First-principles data

BaCaO6RuTi (Pmmm) was studied in DFT (r2SCAN), where its density of states within about 0.4 eV of the Fermi level equals 0.349 states/eV per atom, its shear modulus (Hill average) equals 87.81 GPa and its Young's modulus (Hill average) equals 228.4 GPa. The (100) surface of ordered W0.5Mo0.5C (Imm2) (d_slab = 8.8 Å) was studied in DFT-PBE, where its density of states within about 0.2 eV of the Fermi level equals 0.427 states/eV per atom. A neutral N interstitial in rock-salt TiN (Fm-3m) (32-atom cell) was studied in DFT-PBEsol, where its density of states within about 0.4 eV of the Fermi level equals 0.375 states/eV per atom. A neutral P vacancy (site 1 of 5) in In2GaAl2P5 (Cm) (30-atom cell) was studied in DFT (r2SCAN), where its mean outward shift of the defect site's first shell of neighbours equals -0.274 Å and its largest shift of a host atom equals 0.488 Å. Within HSEsol, a neutral F interstitial in α-ILiO3 (supercell size: 30 atoms) is found to have a calculated widest gap near the Fermi level of 3.989 eV, a calculated gap between filled and empty levels of 0.000 eV, a net spin moment of the cell of 0.998 μB and a largest spin moment on one atom of 0.121 μB. Experimentally, undoped ILiO3 (P63) has a band gap of 4.37 eV (room-temperature experimental gap). ordered CdTe0.25Se0.75 (P-43m) was studied in PET-MAD-S 1.6 (machine-learned potential), where its volume equals 30.4 Å³/atom. D022 Al3V (I4/mmm) was studied in DFT (r2SCAN) (remark: doubtful), where its density of states within about 0.2 eV of the Fermi level equals 0.163 states/eV per atom. Within PW91, the (100) surface of Ge2IrNi (Pmn21) (d_slab = 7.2 Å) is found to have a work function of 4.54 eV. A neutral Ba-site vacancy (site 1 of 2) in 1:2 ordered perovskite Ba3MgNb2O9 (pure-element reservoirs, 30-atom supercell) was studied in DFT (r2SCAN), where its defect formation energy equals 10.02 eV. Within PET-OMAD-S+D3(BJ) (machine-learned potential), Hf3S4Se2 (Cm) is found to have a volume of 21.0 Å³/atom. Within PBE+rVV10L, a two-dimensional structure of AsP (C2) (layer count 1) (remark: doubtful: it includes the strain energy of another functional's geometry) is found to have an energy of formation of 0.14 eV/atom. The (001) surface of rock-salt ZrN (Fm-3m) (9.2 Å film) was studied in DFT-PBE, where its work function equals 2.12 eV. As measured, ZrN (Fm-3m) has a work function of 3.9 eV. Within DFT (LDA), the (11-20) surface of NPTi2 (R-3m) (d_slab = 9.5 Å) (remark: doubtful) is found to have a density of states within about 0.2 eV of the Fermi level of 0.372 states/eV per atom. A sheet of InGaSe2 (P-3m1) (2 layers) was studied in PBE+D3(BJ), where its mean distance to the nearest neighbour equals 2.572 Å, its height between the outermost atoms equals 13.34 Å and its mean spacing of the layers equals 8.214 Å. TiW3 (C2/m) was studied in DFT-PBEsol, where its energy of formation equals -0.08 eV/atom. Within PBE+D3(BJ), ordered In0.75Ga0.25Se (Pm) is found to have a mean spacing of the layers of 8.210 Å.